Simulation summary

Zr2TiS2Se4 (P-3m1) was studied in DFT (LDA), where its computed energy gap equals 0.00 eV. rock salt magnesium selenide (Fm-3m) was studied in DFT-r2SCAN, where its computed energy gap equals 2.45 eV. In experiments on MgSe (zinc blende, F-43m), the band gap is 4.05 eV (300 K). Within DD-RSH-CAM, chalcopyrite zinc silicon diphosphide (+1.5% (001) biaxial strain, out-of-plane dimension fixed) is found to have a computed energy gap of 1.92 eV. In experiments on unstrained ZnSiP2 (I-42d), the band gap is 2.07 eV (experimental pseudodirect gap quoted from Landolt-Börnstein). Al2P (P-3m1) was studied in DFT-HSE06, where its computed energy gap equals 0.00 eV. Al4FeMn3 (P4/mmm) (-1.5% biaxial strain parallel to (110)) was studied in PBEsol+SOC, where its computed energy gap equals 0.00 eV. Al2InNAs2 (Immm) was studied in DFT-r2SCAN (remark: doubtful: it relaxed to a cell whose proportions differ from the given one's by over 8%), where its computed energy gap equals 0.00 eV. ordered Hf0.5Zr0.5Mo2 (F-43m) was studied in DFT-HSE06, where its computed energy gap equals 0.00 eV. Ag2GeS3 (Cc) (-0.5% biaxial strain parallel to (010)) was studied in DFT (LDA), where its computed energy gap equals 0.39 eV. Experiment gives unstrained Ag2GeS3 (Cmc21) a band gap of 2.04 eV (powder, UV-vis diffuse reflectance). Within SOGGA, Hf3TaN (Pm-3m) is found to have a computed energy gap of 0.00 eV. ordered Hg0.5Mg0.5Se0.75Te0.25 (P-4m2) (-0.8% biaxial strain parallel to (100)) was studied in DFT-HSE06, where its computed energy gap equals 0.97 eV. Within DFT-HSE06, NaYSSe (Cmmm) is found to have a computed energy gap of 2.58 eV. Within DFT-HSE06, TiZrSi (I4/mmm) (+2.4% (001) biaxial strain, out-of-plane dimension fixed) is found to have a computed energy gap of 0.00 eV. Within DFT-HSE06, MgCd4O5 (I-4) (-2.25% uniaxial strain along [001], other dimensions held) is found to have a computed energy gap of 1.66 eV. Sn2ZrSSe5 (P3m1) was studied in DFT-r2SCAN, where its computed energy gap equals 0.91 eV. Within r2SCANh, ordered Mg0.5Cd0.5S (I-42d) is found to have a computed energy gap of 3.32 eV. Within evGW0@PBEsol, Zr2HfSSe5 (Cm) is found to have a computed energy gap of 1.34 eV. rock-salt SrO (Fm-3m) (+1% uniaxial strain along [110], other dimensions held) was studied in DFT-r2SCAN, where its computed energy gap equals 3.73 eV. Measurements on unstrained SrO (Fm-3m) find a band gap of 5.8 eV. Within DFT-HSE06, Si4As7N (R3) is found to have a computed energy gap of 0.00 eV. tetragonal strontium titanium trioxide (I4/mcm) was studied in DD-RSH-CAM, where its computed energy gap equals 4.44 eV. Measurements on SrTiO3 (I4/mcm) find a band gap of 3.26 eV (perovskite, single crystal, 3 K, optical absorption). Within HISS, PdCuAl2 (Fm-3m) is found to have a computed energy gap of 0.00 eV. Within B3LYP, Ga3BN4 (P-43m) is found to have a computed energy gap of 4.13 eV. Within DFT-HSE06, CuAgZr4 (P4/mmm) is found to have a computed energy gap of 0.00 eV. Within DFT-HSE06, Al3ZnZr2 (R-3m) is found to have a computed energy gap of 0.00 eV. kesterite ZnCu2GeTe4 (+1% (110) biaxial strain, out-of-plane dimension fixed) was studied in HISS, where its computed energy gap equals 1.02 eV. ZnInMgSr (R3m) was studied in WC, where its computed energy gap equals 0.00 eV. ZrHf2CN2 (Imm2) was studied in DFT-PBEsol, where its computed energy gap equals 0.00 eV. Within TASK, ordered Rb1.5K1.5TeF (Fmmm) is found to have a computed energy gap of 4.89 eV. Within DFT-HSE06, Mo3W2Nb4 (P-3m1) is found to have a computed energy gap of 0.00 eV. GaZn2AgSe4 (I-42m) (uniaxial strain ∥ [110]: -2.4%) was studied in DFT-HSE06, where its computed energy gap equals 1.77 eV. ordered In0.25Ga0.25Al0.5N (I-42m) (+2.4% (001) biaxial strain, out-of-plane dimension fixed) was studied in DFT-HSE06, where its computed energy gap equals 2.85 eV. CdPd5Se (P4/mmm) was studied in DFT-HSE06, where its computed energy gap equals 0.00 eV. Within HISS, Ga3Al2AsSb4 (R3m) (remark: doubtful) is found to have a computed energy gap of 0.47 eV.